First-principles data

LAK predicts that Y2Mo4O15 (P21/c) has a formation enthalpy of -2.69 eV atom⁻¹. revPBE gives KAg2SbS3 (P-1) a formation enthalpy of -0.43 eV atom⁻¹. HSE06 gives scheelite-type BaWO4 (I4_1/a) (remark: without LO-TO splitting) a highest phonon wavenumber at q = 0 (without LO–TO splitting) of 959 cm^-1. In experiments on it, the highest zone-centre phonon is 926 cm⁻¹ (scheelite, single crystal, 300 K, Raman scattering). HSE06+D3 gives Cu2CoSnS4 (I-42m) (remark: D3 may have made this false; in its own antiferromagnetic order) a net spin moment of 0.00 Bohr magnetons per atom. LAK gives CrB-type NbB a formation enthalpy of -0.85 eV atom⁻¹. G0W0@r2SCAN gives orpiment (As2S3) (after r2SCAN+rVV10 structural relaxation) a calculated smallest direct band-gap energy Eg,dir of 3.26 eV. Measurements on As2S3 (phase not stated) find a smallest direct gap of 2.8 eV (single crystal, absorption). evGW0 predicts that zinc blende BP (based on the r2SCAN crystal structure) has a calculated smallest direct band-gap energy Eg,dir of 4.61 eV. Experimentally, BP (F-43m) has a smallest direct gap of 4.25 eV (film, photo- and electroreflectance). HSE06+D3 predicts that hexagonal close-packed Zn has a bulk modulus B0 of 82 GPa. In the lab, it shows a bulk modulus of 69.4 GPa (hcp, polycrystal, 293 K). HSE06, corrected for spin-orbit coupling gives cotunnite-type SnCl2 a formation enthalpy of -1.02 eV atom⁻¹. In the lab, it shows a formation enthalpy of -325.1 kJ/mol (298 K). revPBE+D3 predicts that buetschliite (K2Ca(CO3)2) has a bulk modulus B0 of 45 GPa. As measured, it has a bulk modulus of 46.9 GPa (single crystal, 295 K, single-crystal and powder synchrotron XRD in a diamond anvil cell). AM05 predicts that chalcopyrite CuGaSe2 has a formation enthalpy of -0.46 eV atom⁻¹. In the lab, CuGaSe2 (I-42d) shows a formation enthalpy of -316.6 kJ/mol. PBE gives CdCl2-type NiI2 a calculated smallest direct band-gap energy Eg,dir of 0.58 eV. Experiment gives NiI2 (P-3m1) a band gap of 2.03 eV (film, 1 layer, 2 K, scanning tunnelling spectroscopy). OFR2 gives Cu3SbSe4 (I-42m) a single-crystal elastic constant C33 of 83.6 GPa, a single-crystal elastic constant C44 of 30.2 GPa and a single-crystal elastic constant C66 of 28.0 GPa. r2SCAN gives rock-salt SrS (Fm-3m) a formation enthalpy of -2.47 eV atom⁻¹. Experimentally, it has a formation enthalpy of -108.1 kcal/mol (NaCl type). AM05 gives Ag2PdO2 (Immm) a calculated bandgap of 0.00 eV. r2SCAN0 gives trigonal Te (P3121) a calculated bandgap of 2.01 eV. As measured, it has a band gap of 0.32 eV (298 K).